Simulation summary

[r2SCANh] cubic PbCsCl₃ (#221), lattice parameters and atomic positions from r2SCAN+rVV10: calculated Eg^dir = 2.82 eV
[PBE0] rhombohedral Bi₂Te₃: lattice parameter along the a axis = 4.385 Å, c-axis length = 32.779 Å; vs measured: a = 4.38 Å (trigonal)
[r2SCAN+D4] NaCl-type CsF: E_form = -2.9 eV/atom; vs measured: formation enthalpy -553.4 kJ/mol (298.15 K, evaluated thermochemical data)
[LDA] tetragonal MoCdTeO₆ (#113): volume = 13 Å³ per atom; vs measured: volume 14.07 Å³/atom (293 K, diffraction)
[r2SCAN+rVV10] alpha-PtTi: crystal cohesive energy = 6.51 eV/atom
[PBEsol] rock-salt SnTe (#225): volume = 31 Å³ per atom; vs measured: volume 31.11 Å³/atom (diffraction)
[B3LYP] crednerite MnCuO₂: elastic stiffness constant C33 = 355 GPa, elastic stiffness constant C44 = 31.4 GPa, elastic stiffness constant C66 = 45.3 GPa
[vdW-DF2] 1T-PdTe₂: E_form = -0.2 eV/atom; vs measured: formation enthalpy -75.75 kJ/mol (298.15 K, solution calorimetry)
[LAK] L12 AlZr₃: E_form = -0.3 eV/atom
[HSEsol] monoclinic EuKGeS₄ (#4): total magnetic moment per atom = 0.9 μ_B/atom
[r2SCAN0] tetragonal LaOBr (#129): calculated Eg^dir = 6.38 eV; vs measured: band gap 5.35 eV (powder, diffuse reflectance)
[HSE06] rock-salt CaSe (#225): lattice parameter along the a axis = 5.946 Å; vs measured: a = 5.927 Å
[vdW-DF2] Y3Ga5O12 (Ia-3d): lattice parameter along the a axis = 12.614 Å; vs measured: a = 12.273 Å
[r2SCAN0] B1 CaTe: E_form = -2.0 eV/atom; vs measured: formation enthalpy -272.1 kJ/mol
[PBE0] cubic NaI (#225): calculated Eg^dir = 5.33 eV; vs measured: band gap 5.9 eV (at an uncertain temperature)
[LDA] orthoferrite FeSmO₃ (#62): volume = 10 Å³ per atom; vs measured: volume 11.63 Å³/atom (diffraction)